Simulation summary

trigonal Sn<sub>2</sub>ZrS<sub>4</sub>Se<sub>2</sub> (space group No. 156) / rVV10 / m<sub>e</sub>*: 0.52 m_e
tetragonal BaLaAgO<sub>4</sub> (space group No. 107) / PBEsol / calculated energy gap: 0.00 eV
cubic FeRhCoSi (space group No. 216), uniaxial strain ε = -2% along [001] / MACE-MPA-0 (machine-learned potential) / mean atomic volume: 12.2 Å³ per atom
orthorhombic F (space group No. 69), under 3 GPa pressure / HSE06+D3 (remark: doubtful: two programs disagree under rVV10) / mean atomic volume: 12.5 Å³ per atom
TiRhAl2 (space group P-6m2), on the lattice of TiAgAl2 / LDA (remark: without LO-TO splitting) / highest phonon wavenumber at q = 0 (without LO–TO splitting): 290 cm⁻¹
orthorhombic Ca<sub>3</sub>VN<sub>3</sub> (space group No. 63) / optB88-vdW / mean atomic volume: 15.9 Å³ per atom; vs expt.: volume = 16.02 Å³/atom (diffraction)
cubic MnRuNiAl (space group No. 216) / mBEEF / calculated energy gap: 0.00 eV
Ti4RuCu3 (space group P4mm) / MACE-MPA-0 (machine-learned potential) / K<sub>0</sub>: 144 GPa